crystal	space group	system	theory	remark	result	experiment
NiO<sub>8</sub>Cl<sub>2</sub>	-	free-standing 2D crystal, in-plane ε<sub>xx</sub> = ε<sub>yy</sub> = +0.5%	RPBE+U	-	ionisation energy 8.8 eV	-
La<sub>2</sub>ScAlO<sub>6</sub>	I4/m, No. 87	-	revPBE	-	calculated band gap E<sub>g</sub> 3.6 eV	-
delta-tungsten mononitride	-	pressurized to 10 GPa	DFT (PBEsol)	-	electronic density of states near the Fermi level (within about 0.2 eV) 0.492 states/eV per atom; mean carrier speed at the Fermi energy 7.336 10⁵ m/s	-
LuTiAl2O6	P4/mmm	at 2.5 GPa	DFT (PBE)	-	a-axis length 5.146 Å; c-axis length 3.637 Å; mass density 6.427 g/cc; mean nearest-neighbour distance 1.969 Å; ⟨d<sub>NN</sub>⟩ (Ti site, 12-fold coordination) 2.569 Å	-
Ba3HfTi2O9	Amm2	-	DFT (PBE)	doubtful	harmonic average of the effective mass of holes over crystal directions 1.364 m₀	-
GeTi<sub>3</sub>O<sub>8</sub>	R3m, No. 160	ε<sub>biax</sub> = +3.6% in the (0001) plane	PET-OMAD-S (machine-learned potential)	-	elastic strain energy 22.33 meV per atom; mean biaxial stress (tension positive) 4.392 GPa	-
CrFeB8	C2/m	-	DFT (PBE)	-	formation energy per atom -0.2 eV per atom	-
Sn<sub>2</sub>GeSeTe<sub>2</sub>	P-3m1, No. 164	ε<sub>biax</sub> = +1.6% in the (0001) plane	PET-OMAD-S (machine-learned potential)	-	elastic strain energy 2.145 meV per atom; mean biaxial stress (tension positive) 0.805 GPa	-
MoSn<sub>2</sub>S<sub>3</sub>Se<sub>3</sub>	P3m1, No. 156	-	DFT-LDA	-	calculated band gap E<sub>g</sub> 0.0 eV	-
In2SbAs	I-42m	-	r2SCAN meta-GGA	-	total energy minus that of the P-4m2 configuration in which 33% of pairs are unlike -2.780 meV per atom	-
fluorite ceria	-	-	DFT-LDA	without LO-TO splitting	highest optical phonon frequency at Γ 445 cm⁻¹	highest zone-centre phonon 464 cm⁻¹ (cubic fluorite, ceramic, 300 K, Raman scattering)
Nb<sub>2</sub>Mo<sub>2</sub>Se<sub>5</sub>Te<sub>3</sub>	Pm, No. 6	-0.8% [001] uniaxial strain	PBE+D3(BJ)	-	volume per atom 22 Å³ per atom	-
ordered Si<sub>0.5</sub>Ge<sub>0.5</sub>	P3m1, No. 156	-1.5% [1-100] uniaxial strain	DFT (PBE)	-	average Poisson strain 0.285 %	-
antifluorite magnesium stannide	-	-	MS2	-	G<sub>VRH</sub> 26.47 GPa; modulus of elasticity (Hill average) 66.31 GPa; C11 74.11 GPa; C12 29.93 GPa; C44 29.87 GPa; ν<sub>H</sub> 0.253	shear modulus 34.2 GPa (Voigt average from measured stiffnesses), C11 82 GPa, C12 20.8 GPa, C44 36.6 GPa
Ti<sub>3</sub>Si<sub>3</sub>N<sub>8</sub>	Pm, No. 6	-	WC	doubtful	CBM effective mass 1.25 m₀	-
CdHgS2	P-4m2	+2% uniaxial strain along [110], other dimensions held	Stillinger-Weber (force field)	-	elastic strain energy 3.019 meV per atom; stress along the uniaxial loading direction (positive for tension) 1.917 GPa	-